Simulation summary

* Au3Ag (#164): DFT (PBEsol) computed band gap 0.0 eV
* HfV2NbN4 (P-6m2): DFT (PBEsol) computed band gap 0.0 eV
* cubic perovskite TaKO3, +2.4% biaxial strain in the (001) plane: GW (G0W0@PBE) computed band gap 3.2 eV [measured: unstrained TaKO3 (Pm-3m): band gap 3.6 eV (powder, diffuse reflectance absorption spectroscopy)]
* half-Heusler PtTiGe (#216): HSE06 hybrid DFT computed band gap 1.7 eV